At the HISS level, a substitutional Cd impurity at the Ga site in a sheet of GaSF (1 in 12) shows a calculated widest DOS gap near the Fermi level EF of 4.466 eV, a net spin magnetization integrated over the cell of 1 μ_B and a largest local magnetic moment (spin contribution) of 0.294 μ_B. At the rVV10 level, a neutral Si vacancy in SiP (space group P-3m1) (36-atom cell) shows a calculated widest DOS gap near the Fermi level EF of 0.242 eV and a calculated E_LUMO − E_HOMO of 0.000 eV. As measured, undoped SiP (Cmc21) has a band gap of 1.71 eV. At the PBEsol level, the (101) surface of CuInSn (space group P42/mmc) (10.9 Å film) shows a workfunction of 4.2 eV. At the rVV10 level, InSb₃S₆ (space group P2₁/m, no. 11) shows a unit-cell parameter a of 11.63 angstrom, a cell length b of 3.882 angstrom, a length of lattice vector c of 12.11 angstrom, a volumetric mass density of 4.294 g/cc, an average nearest-neighbor distance of 2.625 angstrom and an angle between the a and c axes of the conventional cell of 108.0 deg. According to MACE-MPA-0 (machine-learned potential), cabriite (Pd₂CuSn) has a formation energy per atom of -0.3 eV/atom. At the r2SCAN+SOC level, the (10-10) surface of Sc6ZnTe2 (space group P-62m) (20.0 Å film) shows a mean density of states in a window of roughly ±0.2 eV centred on EF of 1.076 states/eV per atom. According to PBEsol, a (101) film of MnFe2Al3 (about 8 Å thick ({310} on the underlying cubic axes), with Ga for the outermost Al) has a workfunction of 4.3 eV. According to TASK, V₆AlSn (space group Pm3̄, no. 200) (remark: doubtful: the average over energy may be far from the value at the Fermi level itself, and can even change the other way) has a mean density of states in a window of roughly ±0.4 eV centred on EF of 1.306 states/eV per atom. According to r2SCAN, gamma′-Ni3Al (space group Pm-3m) has a mean density of states in a window of roughly ±0.4 eV centred on EF of 0.623 states/eV per atom, a spin polarization near EF of -50.69 % and a largest local magnetic moment (spin contribution) of 0.326 μ_B. As measured, it has an ordered moment of 0.075 μB (cubic Cu3Au type (L1_2), for Ni, magnetisation). At the LDA level, the (100) surface of MgCdS2 (space group Pna21) (7.1 Å film) shows a calculated band gap of 2.3 eV. At the PET-OMat-S (machine-learned potential) level, Fe₄Co₃Ni₉ (space group P4̄m2, no. 115) shows a bulk modulus of 167 GPa. At the HSE06 level, PtZn₇Ag (space group Fmm2, no. 42) shows a mean atomic volume of 15 Å3/atom. At the HSE06 level, a neutral Zr vacancy (site 2 of 2) in HfZr2TaN4 (space group P3m1) (32-atom cell, from the pure elements) (remark: doubtful: it includes the strain energy of another functional's geometry) shows an energy of formation of 3.8 eV. At the r2SCAN level, a (101)-oriented Hf₅AlPb₂ surface (space group I4/mcm, no. 140) (12.3 Å film) shows a surface formation energy of 1.6 J/m². At the HSE12s level, a (110)-oriented MnFe₃Ni₂ surface (space group P4mm, no. 99) (8.0 Å film) shows a total magnetic moment per atom of 2.6 μ_B/atom. According to LDA, a substitutional Ga impurity at the In site in InAl₂As₃ (space group Cc, no. 9) (1 in 8) (remark: doubtful: it includes the strain energy of another functional's geometry) has an energy of substitution of -0.1 eV. According to HSE06, a (101)-oriented V₈Sn surface (space group I4/mmm, no. 139) (5.8 Å film) has a mean density of states in a window of roughly ±0.2 eV centred on EF of 0.730 states/eV per atom. At the HSE06 level, a neutral Fe antisite on the Ru site (site 3 of 3) in Sc₆Ru₅Fe (space group Immm, no. 71) (24-atom cell) shows a mean density of states in a window of roughly ±0.4 eV centred on EF of 0.407 states/eV per atom, a spin polarization near EF of -11.39 %, a net spin magnetization integrated over the cell of 7.488 μ_B and a largest local magnetic moment (spin contribution) of 3.092 μ_B. At the GAM level, a (112̄0)-oriented CoPt₃Ni₃ surface (space group R3m, no. 160) (4.0 Å film) (remark: doubtful: it includes the strain energy of another functional's geometry) shows a surface formation energy of 1.9 J/m². At the OFR2 level, a substitutional H impurity at the O site (6-fold site) in hexagonal Y₂O₃ (space group P3̄m1, no. 164) (5.56% H) (remark: doubtful) shows a net spin magnetization integrated over the cell of 0.001 μ_B and a largest local magnetic moment (spin contribution) of 0.001 μ_B. At the HISS level, a (010)-oriented ordered Sc₀.₂In₀.₈N surface (space group Cm, no. 8) (7.0 Å film) shows a calculated band gap of 2.1 eV. According to DD-r2SCANH, a substitutional Sb impurity at the Cd site (site 5 of 5) in Cd₅Zn₅S₈Te₂ (space group P1, no. 1) (1 in 10) has a calculated E_LUMO − E_HOMO of 1.279 eV, a net spin magnetization integrated over the cell of 1 μ_B and a largest local magnetic moment (spin contribution) of 0.319 μ_B. According to r2SCAN+D3(BJ)-ATM, a (100)-oriented Mg₂ZnN₂ surface (space group C2/m, no. 12) (9.3 Å film) has an electron affinity (EA) of 3.4 eV. According to LDA, CaPtAs (space group P6̄m2, no. 187) has a mean density of states in a window of roughly ±0.2 eV centred on EF of 0.524 states/eV per atom.